compound	symmetry	case	method	mean atomic volume [Å3/atom]	expt.
Ti2SiO6	C2	-3% uniaxial strain along [001]	MACE-MPA-0 (machine-learned potential)	17	-
AgRbO	I4/mmm	started as I4/mmm	PBEsol	24	volume = 23.74 Å³/atom (diffraction)
Sn3S2Se	P-3m1	-	PET-MAD-S 1.6 (machine-learned potential)	26	-
SnMgLi2Ge2	R3m	+1.6% biaxial strain in the (0001) plane	PET-MAD-S 1.6 (machine-learned potential)	22	-
CoSi	F-43m	-	PBE	16	-
Ta2IrCo5	Amm2	-1.2% biaxial strain in the (010) plane	PBEsol	12	-
SnSi2Ge3	Cc	-	GFN1-xTB (tight binding)	24	-
LiSb3O8	P21/c	at 9 GPa	PET-OMat-S (machine-learned potential)	11	LiSb3O8 (P21/c) at ambient pressure: volume = 11.20 Å³/atom (diffraction)
GaIn2P3	P3m1	-	r²SCAN	24	-
B2 ScRu	Pm-3m	at 4 GPa	PBEsol	16	ScRu (Pm-3m) at ambient pressure: volume = 16.43 Å³/atom (diffraction)
Zn2As3I	C2/c	-0.75% uniaxial strain along [010]	PET-OMat-S (machine-learned potential)	24	-
As4SeO	Pc	at 3 GPa	LDA	18	-